Measurements on SrTiO3 (perovskite, Pm-3m) find a smallest direct gap of 3.75 eV (ellipsometry). GW (G₀W₀@PBE) predicts that strontium titanate (space group Amm2) has a calculated min. direct gap of 4.061 eV.
SCAN predicts that Pb$_2$GeSiO$_8$ (space group Pm) has a calculated min. direct gap of 0.411 eV.
PBE predicts that a sheet of SnPtSe$_4$ (in-plane uniaxial ε = +2.4%, ⊥ shortest lattice translation, other dimensions kept constant) has a calculated min. direct gap of 1.208 eV.
PBEsol predicts that MgZn5O6 (space group R3) (+3% biaxial strain in the (10-10) plane, other dimensions held) has a calculated min. direct gap of 0.914 eV.